First-principles data

When TmAu2 (I4/mmm) is measured, the volume is 19.69 Å³/atom (diffraction). With rVV10, we obtain for TmAu2 [I4/mmm] a V/N of 21.1 A^3/atom. In experiments on YbCl2 (Pbca), the volume is 25.61 Å³/atom (diffraction). With rev-vdW-DF2, we obtain for orthorhombic ytterbium(II) chloride [Pbca] a V/N of 24.4 A^3/atom. Measurements on CoP (Pnma) find a volume of 11.66 Å³/atom (diffraction). With rev-vdW-DF2, we obtain for orthorhombic cobalt monophosphide a V/N of 11.4 A^3/atom. Experimentally, ZrCl2 (R3m) has a volume of 21.33 Å³/atom (diffraction). With MS2, we obtain for 3R-zirconium dichloride a V/N of 23.1 A^3/atom. Measurements on Eu3In2P4 (Pnnm) find a volume of 25.59 Å³/atom (90 K, diffraction). With optB88-vdW, we obtain for orthorhombic Eu3In2P4 (europium indium phosphide) [Pnnm] a V/N of 25.0 A^3/atom. Measurements on OsO4 (C2) find a volume of 16.43 Å³/atom (diffraction). Calculations on monoclinic osmium tetroxide [C2/c] with BEEF-vdW yield a V/N of 18.7 A^3/atom. When Nb3Ge (Pm-3n) is measured, the volume is 17.25 Å³/atom (diffraction). With DFT (PBEsol), we obtain for A15 niobium-germanium a V/N of 16.6 A^3/atom. In the lab, FeSO4·H2O (C2/c) shows a volume of 10.12 Å³/atom (298 K, diffraction). With AM05, we obtain for szomolnokite (FeSO4·H2O) a V/N of 10.3 A^3/atom. Calculations on chalcopyrite lithium gallium telluride [I-42d] with PBE+D3 yield a V/N of 28.9 A^3/atom. When RbBO2 (R-3c) is measured, the volume is 16.12 Å³/atom (293 K, diffraction). Calculations on rhombohedral rubidium metaborate [R-3c] with vdW-DF3-opt2 yield a V/N of 15.8 A^3/atom. In experiments on Cs2Hg3S4 (Ibam), the volume is 29.19 Å³/atom (293 K, diffraction). Calculations on orthorhombic Cs2Hg3S4 (cesium mercury sulfide) [Ibam] with DFT (PBEsol) yield a V/N of 28.8 A^3/atom. As measured, SiP2O7 (P21/c) has a volume of 11.01 Å³/atom (diffraction). With MS2, we obtain for SiP2O7 [Pa-3] a V/N of 11.2 A^3/atom.